{"compound": "Ga2AlAsSb2", "space_group": "No. 119", "system": "-1% uniaxial strain along [110]", "method": "PBEsol", "a-axis lattice constant [Å]": 5.306, "unit-cell parameter c [Å]": 9.043, "ρ [g/cm^3]": 6.325, "average distance from each atom to its closest neighbor [Å]": 2.732, "minimum first-shell distance around Ga [Å]": 2.719, "largest Ga–ligand distance in the first coordination shell [Å]": 2.858}
{"compound": "33R-SiC", "space_group": "R3m", "system": "+1% biaxial strain in the (11-20) plane", "method": "PBEsol", "a-axis lattice constant [Å]": 3.099, "unit-cell parameter c [Å]": 83.92, "ρ [g/cm^3]": 3.168, "average distance from each atom to its closest neighbor [Å]": 1.891, "minimum first-shell distance around C [Å]": 1.890, "largest C–ligand distance in the first coordination shell [Å]": 1.910, "experiment": "unstrained SiC (33R, R3m): a = 3.073, c = 82.94 Å (hexagonal axes); unstrained SiC (moissanite (hexagonal), P63mc): density 3.2 g/cm³"}
{"compound": "Mg2CdZn2O5", "space_group": "R-3m", "method": "r2SCAN", "a-axis lattice constant [Å]": 3.059, "unit-cell parameter c [Å]": 37.83, "ρ [g/cm^3]": 6.040, "average distance from each atom to its closest neighbor [Å]": 2.145, "minimum first-shell distance around O [Å]": 2.107, "largest O–ligand distance in the first coordination shell [Å]": 2.330}
{"compound": "FePt5", "space_group": "No. 65", "method": "r2SCAN", "a-axis lattice constant [Å]": 3.889, "unit-cell parameter b [Å]": 11.69, "unit-cell parameter c [Å]": 3.932, "ρ [g/cm^3]": 19.17, "average distance from each atom to its closest neighbor [Å]": 2.710}
{"compound": "SnGe7Si4", "space_group": "No. 1", "system": "+0.8% biaxial strain in the (001) plane", "method": "r2SCAN", "a-axis lattice constant [Å]": 6.992, "unit-cell parameter b [Å]": 6.992, "unit-cell parameter c [Å]": 6.925, "ρ [g/cm^3]": 4.448, "average distance from each atom to its closest neighbor [Å]": 2.424, "minimum first-shell distance around Sn [Å]": 2.582}
{"compound": "orthorhombic Cu3Ge", "system": "+1% biaxial strain in the (010) plane", "method": "r2SCAN", "a-axis lattice constant [Å]": 4.220, "unit-cell parameter b [Å]": 5.179, "unit-cell parameter c [Å]": 4.567, "ρ [g/cm^3]": 8.760, "average distance from each atom to its closest neighbor [Å]": 2.581, "minimum first-shell distance around Ge [Å]": 2.581, "experiment": "Cu3Ge (Pmmn): a = 4.2 Å (on the paper's own axes)"}
{"compound": "BaAg2SnS3Se", "space_group": "No. 1", "method": "HSE06", "a-axis lattice constant [Å]": 6.494, "unit-cell parameter b [Å]": 6.529, "unit-cell parameter c [Å]": 6.563, "ρ [g/cm^3]": 5.074, "average distance from each atom to its closest neighbor [Å]": 2.551, "average distance between Ag and its 5 nearest neighbours [Å]": 2.803}
{"compound": "BaAu2SiTe3Se", "space_group": "No. 1", "system": "-1.6% uniaxial strain along [100]", "method": "HSE06", "a-axis lattice constant [Å]": 6.911, "unit-cell parameter b [Å]": 7.141, "unit-cell parameter c [Å]": 6.977, "ρ [g/cm^3]": 6.513, "average distance from each atom to its closest neighbor [Å]": 2.579, "minimum first-shell distance around Te [Å]": 2.523}
{"compound": "ordered Rb0.5Li0.5Br", "space_group": "No. 129", "method": "HSE06", "a-axis lattice constant [Å]": 5.081, "unit-cell parameter c [Å]": 9.761, "ρ [g/cm^3]": 3.324, "average distance from each atom to its closest neighbor [Å]": 2.777, "average distance between Li and its 5 nearest neighbours [Å]": 2.637}
{"compound": "Mg3N2", "space_group": "No. 194", "system": "+2% biaxial strain in the (0001) plane", "method": "r2SCAN", "a-axis lattice constant [Å]": 3.523, "unit-cell parameter c [Å]": 11.96, "ρ [g/cm^3]": 2.608, "average distance from each atom to its closest neighbor [Å]": 2.080, "minimum first-shell distance around N [Å]": 2.034, "largest N–ligand distance in the first coordination shell [Å]": 2.243, "experiment": "unstrained Mg3N2 (Mn2O3 type, Ia-3): density 2.712 g/cm³"}
{"compound": "orthorhombic BaSi2", "system": "-1% uniaxial strain along [010]", "method": "r2SCAN", "a-axis lattice constant [Å]": 9.088, "unit-cell parameter b [Å]": 6.683, "unit-cell parameter c [Å]": 11.62, "ρ [g/cm^3]": 3.642, "average distance from each atom to its closest neighbor [Å]": 2.730, "minimum first-shell distance around Ba [Å]": 3.389, "experiment": "BaSi2 (Pnma): a = 8.92, b = 6.75, c = 11.57 Å (diffraction, on the paper's own axes); unstrained BaSi2 (orthorhombic BaSi2 type, Pnma): density 3.54 g/cm³"}
{"compound": "SrCu2O2", "space_group": "I41/amd", "method": "r2SCAN", "a-axis lattice constant [Å]": 5.459, "unit-cell parameter c [Å]": 9.795, "ρ [g/cm^3]": 5.614, "average distance from each atom to its closest neighbor [Å]": 1.956, "minimum first-shell distance around Sr [Å]": 2.450, "largest Sr–ligand distance in the first coordination shell [Å]": 2.729, "experiment": "a = 5.48, c = 9.82 Å, density 5.54 g/cm³ (single crystal, X-ray density, X-ray diffraction)"}
{"compound": "V5Mo2", "space_group": "No. 139", "method": "r2SCAN", "a-axis lattice constant [Å]": 3.037, "unit-cell parameter c [Å]": 21.04, "ρ [g/cm^3]": 7.646, "average distance from each atom to its closest neighbor [Å]": 2.613, "minimum first-shell distance around Mo [Å]": 2.625, "largest Mo–ligand distance in the first coordination shell [Å]": 2.643}
{"compound": "Fe3Al", "space_group": "Fm-3m", "method": "r2SCAN", "a-axis lattice constant [Å]": 5.786, "ρ [g/cm^3]": 6.669, "average distance from each atom to its closest neighbor [Å]": 2.506, "experiment": "a = 5.78 Å (DO3, quoted for 25-35 at.% Al), density 6.67 g/cm³ (ordered bcc)"}
{"compound": "SNF", "space_group": "No. 114", "system": "at 1 GPa", "method": "r2SCAN+D3(BJ)", "a-axis lattice constant [Å]": 8.959, "unit-cell parameter c [Å]": 4.078, "ρ [g/cm^3]": 2.641, "average distance from each atom to its closest neighbor [Å]": 1.575, "minimum first-shell distance around S [Å]": 1.545, "largest S–ligand distance in the first coordination shell [Å]": 1.652, "experiment": "SNF (P-421c) at ambient pressure: density 2.326 g/cm³; SNF (P-421c) at ambient pressure: a = 9.193, c = 4.299 Å (structure refinement)"}
{"compound": "PtPd2Cu", "space_group": "No. 65", "method": "r2SCAN", "a-axis lattice constant [Å]": 5.392, "unit-cell parameter b [Å]": 7.728, "unit-cell parameter c [Å]": 2.736, "ρ [g/cm^3]": 13.73, "average distance from each atom to its closest neighbor [Å]": 2.696}
{"compound": "InGeS3", "space_group": "No. 12", "method": "r2SCAN+D3(BJ)", "a-axis lattice constant [Å]": 12.34, "unit-cell parameter b [Å]": 3.627, "unit-cell parameter c [Å]": 10.11, "ρ [g/cm^3]": 4.162, "average distance from each atom to its closest neighbor [Å]": 2.313, "β angle of the conventional unit cell [degrees]": 90.76}
{"compound": "Ga2AlP2As", "space_group": "No. 119", "method": "r2SCAN", "a-axis lattice constant [Å]": 3.913, "unit-cell parameter c [Å]": 16.55, "ρ [g/cm^3]": 3.974, "average distance from each atom to its closest neighbor [Å]": 2.385, "minimum first-shell distance around As [Å]": 2.431, "largest As–ligand distance in the first coordination shell [Å]": 2.431}
{"compound": "InS", "space_group": "No. 58", "system": "-2.4% biaxial strain in the (100) plane", "method": "r2SCAN", "a-axis lattice constant [Å]": 4.948, "unit-cell parameter b [Å]": 10.39, "unit-cell parameter c [Å]": 3.867, "ρ [g/cm^3]": 4.905, "average distance from each atom to its closest neighbor [Å]": 2.514, "minimum first-shell distance around S [Å]": 2.514, "experiment": "InS (Pnnm): a = 4.443, b = 10.642, c = 3.94 Å (diffraction, on the paper's own axes); unstrained InS (orthorhombic, Pnnm): density 5.2 g/cm³ (298 K)"}
{"compound": "Ni3Cu2Ge", "space_group": "Cmmm", "method": "PBEsol", "a-axis lattice constant [Å]": 3.675, "unit-cell parameter b [Å]": 10.83, "unit-cell parameter c [Å]": 3.350, "ρ [g/cm^3]": 9.363, "average distance from each atom to its closest neighbor [Å]": 2.451}
{"compound": "Ni3Si", "space_group": "Pm-3m", "method": "r2SCAN", "a-axis lattice constant [Å]": 3.464, "ρ [g/cm^3]": 8.153, "average distance from each atom to its closest neighbor [Å]": 2.450, "experiment": "a = 3.5 Å (L1_2), density 7.91 g/cm³ (X-ray)"}
{"compound": "ordered CdS0.5Te0.5", "space_group": "No. 122", "method": "r2SCAN", "a-axis lattice constant [Å]": 6.216, "unit-cell parameter c [Å]": 12.39, "ρ [g/cm^3]": 5.335, "average distance from each atom to its closest neighbor [Å]": 2.629}
{"compound": "Mg2CdZnTe4", "space_group": "No. 8", "method": "r2SCAN", "a-axis lattice constant [Å]": 16.78, "unit-cell parameter b [Å]": 4.520, "unit-cell parameter c [Å]": 7.830, "ρ [g/cm^3]": 4.659, "average distance from each atom to its closest neighbor [Å]": 2.731, "β angle of the conventional unit cell [degrees]": 117.8}
{"compound": "Sr6Ag3AlSn2", "space_group": "No. 5", "system": "+1% uniaxial strain along [001]", "method": "PBEsol", "a-axis lattice constant [Å]": 10.62, "unit-cell parameter b [Å]": 12.01, "unit-cell parameter c [Å]": 6.566, "ρ [g/cm^3]": 4.815, "average distance from each atom to its closest neighbor [Å]": 3.041, "minimum first-shell distance around Ag [Å]": 2.700}
{"compound": "Ba2Zn4Al2SiGe", "space_group": "No. 38", "method": "r2SCAN", "a-axis lattice constant [Å]": 6.341, "unit-cell parameter b [Å]": 6.365, "unit-cell parameter c [Å]": 10.77, "ρ [g/cm^3]": 5.280, "average distance from each atom to its closest neighbor [Å]": 2.763, "minimum first-shell distance around Ge [Å]": 2.639}
{"compound": "ZrCu5", "space_group": "No. 216", "method": "r2SCAN", "a-axis lattice constant [Å]": 6.825, "ρ [g/cm^3]": 8.546, "average distance from each atom to its closest neighbor [Å]": 2.541, "experiment": "a = 6.87 Å"}
{"compound": "PbSn4SeTe4", "space_group": "No. 107", "method": "r2SCAN", "a-axis lattice constant [Å]": 4.494, "unit-cell parameter c [Å]": 32.05, "ρ [g/cm^3]": 6.523, "average distance from each atom to its closest neighbor [Å]": 2.984, "minimum first-shell distance around Te [Å]": 3.000, "largest Te–ligand distance in the first coordination shell [Å]": 3.545}
{"compound": "Ra4S3O", "space_group": "No. 12", "method": "r2SCAN", "a-axis lattice constant [Å]": 17.15, "unit-cell parameter b [Å]": 4.368, "unit-cell parameter c [Å]": 7.634, "ρ [g/cm^3]": 6.563, "average distance from each atom to its closest neighbor [Å]": 3.089, "β angle of the conventional unit cell [degrees]": 115.9}
{"compound": "MgAl2O4 spinel", "method": "r2SCAN", "a-axis lattice constant [Å]": 8.084, "ρ [g/cm^3]": 3.577, "average distance from each atom to its closest neighbor [Å]": 1.921, "minimum first-shell distance around Al [Å]": 1.918, "largest Al–ligand distance in the first coordination shell [Å]": 1.918, "experiment": "a = 8.08 Å (fcc, 298 K), density 3.6 g/cm³ (spinel, 296 K)"}
{"compound": "Sc2InAlN4", "space_group": "No. 166", "system": "-1% uniaxial strain along [0001]", "method": "PBEsol", "a-axis lattice constant [Å]": 3.148, "unit-cell parameter c [Å]": 30.03, "ρ [g/cm^3]": 5.562, "average distance from each atom to its closest neighbor [Å]": 2.183, "minimum first-shell distance around Al [Å]": 2.131, "largest Al–ligand distance in the first coordination shell [Å]": 2.131}
{"compound": "InAu2Sb", "space_group": "No. 166", "system": "+0.8% uniaxial strain along [1-100]", "method": "r2SCAN", "a-axis lattice constant [Å]": 4.203, "unit-cell parameter c [Å]": 18.07, "ρ [g/cm^3]": 11.44, "average distance from each atom to its closest neighbor [Å]": 2.846, "minimum first-shell distance around Sb [Å]": 2.851, "largest Sb–ligand distance in the first coordination shell [Å]": 2.854}
{"compound": "PbF2", "space_group": "Fm-3m", "method": "r2SCAN", "a-axis lattice constant [Å]": 5.919, "ρ [g/cm^3]": 7.853, "average distance from each atom to its closest neighbor [Å]": 2.563, "average distance between Pb and its 8 nearest neighbours [Å]": 2.563, "experiment": "a = 5.939 Å (powder XRD), density 7.79 g/cm³ (fluorite, single crystal, 300 K, X-ray density)"}